Crystal; Space group; Case; Theory; Remark; Result; experimental value
ZnCdGa4O8; F-43m, No. 216; -; GFN1-xTB (tight binding); -; atomic volume 11.9 Å³ per atom; -
CSi3; C2, No. 5; -; MACE-MPA-0 (machine-learned potential); -; atomic volume 15.4 Å³ per atom; -
cadmium sulfide; P-6m2, No. 187; -; DFT-LDA; -; atomic volume 19.6 Å³ per atom; CdS (F-43m): volume 24.81 Å³/atom (diffraction)
FeCoMnNi; Pmmm; -; revTPSS; -; magnetic moment per atom 1.17 μ_B/atom; FeCoMnNi (fcc, Fm-3m): saturation moment per atom 0.19 μB (as-cast, not at 0 K)
Sn2GeSiO8; Cmmm, No. 65; -; DFT (PBE); -; formation energy from the elements -1.72 eV/atom; -
TiTaNbC3; P-3m1, No. 164; -; DFT (PBEsol); -; atomic volume 10.6 Å³ per atom; -
BiS2; C2/m; -; PET-OMat-S (machine-learned potential); doubtful: it includes the strain energy of another functional's geometry; formation energy from the elements -0.25 eV/atom; -
GeSi2; Cm, No. 8; uniaxial strain ∥ [010]: +2%, transverse dimensions constant; DFT (PBEsol); -; "energy relative to the unstrained structure 4.301 meV atom⁻¹; stress along the uniaxial loading direction (positive for tension) 3.252 GPa"; -
InScMn2O6; P-3m1, No. 164; -3.6% biaxial strain parallel to (0001), zero out-of-plane strain; DFT (PBEsol); -; "average nearest-neighbor distance 1.921 Å; shortest O nearest-neighbour distance 1.865 Å; maximum distance from O to its first-shell neighbors 1.893 Å"; -
fcc cobalt; -; -; DFT (PBEsol); -; atomic volume 10.4 Å³ per atom; volume 11.13 Å³/atom (291 K, diffraction)
silver oxide; P-3m1, No. 164; fixed Ag2F cell; DFT (PBE); -; bulk modulus B0 52 GPa; -
AuCu2Sn3; Cm, No. 8; biaxially strained by -1.5% in the (001) plane; r2SCAN meta-GGA; -; "electronic DOS in a window of about ±0.4 eV centered on the Fermi energy 0.337 states/eV per atom; energy relative to the unstrained structure 3.654 meV atom⁻¹; average of the two in-plane principal stresses (tension taken as positive) -2.027 GPa"; -
BaSnS2; P21/c, No. 14; +3% biaxial strain parallel to (010), zero out-of-plane strain; DFT-LDA; -; "directional harmonic mean hole mass ⟨1/mh*⟩⁻¹ 0.509 m₀; average of the two in-plane principal stresses (tension taken as positive) 2.659 GPa"; -
Cd2BiCl; R3m, No. 160; -; RPBE; -; theoretical energy band gap 0.00 eV; -
lithium chloride; P63/mmc, No. 194; -; RPBE+D3; -; atomic volume 17.2 Å³ per atom; LiCl (Fm-3m): volume 17.00 Å³/atom (diffraction)
Be3HgO4; Amm2; -; MACE-MPA-0 (machine-learned potential); -; atomic volume 10.2 Å³ per atom; -
hexagonal lanthanum chloride; P63/m, No. 176; biaxially strained by -2.4% in the (0001) plane; GW (G0W0 from PBE); -; theoretical energy band gap 7.16 eV; unstrained LaCl3 (P63/m): band gap 7.0 eV
Ge2CO2; I-4m2, No. 119; biaxially strained by -0.5% in the (001) plane; PBE+D3(BJ); without LO-TO splitting; maximum zone-center phonon frequency (no LO-TO splitting) 782 cm⁻¹; -
Hg4SeTe3; R3m, No. 160; biaxially strained by -4.5% in the (0001) plane; MACE-MPA-0 (machine-learned potential); -; atomic volume 33.5 Å³ per atom; -
AuAlTe2; R3m, No. 160; -; PET-OMat-S (machine-learned potential); -; atomic volume 31.7 Å³ per atom; -
BST50; R3m, No. 160; -; DFT (PBEsol); -; atomic volume 12.3 Å³ per atom; -
C11b tungsten disilicide; -; -1.5% [100] uniaxial strain; DFT (PBEsol); -; theoretical energy band gap 0.00 eV; WSi2 (hexagonal, P6222): band gap 0.4 eV (film, thermal gap from intrinsic region above 800 K, metastable phase, sheet resistivity vs temperature)
Sr2AsNbO6; P4/mmm; -; DFT (PBE); -; "calculated density 5.356 g cm⁻³; average nearest-neighbor distance 2.159 Å; lattice constant a 4.069 Å; c lattice constant 8.220 Å; average As-site bond length (6 nearest neighbors) 2.074 Å"; -
TaHfSi2; R-3m, No. 166; -; revPBE; doubtful: it includes the strain energy of another functional's geometry; formation energy from the elements -0.32 eV/atom; -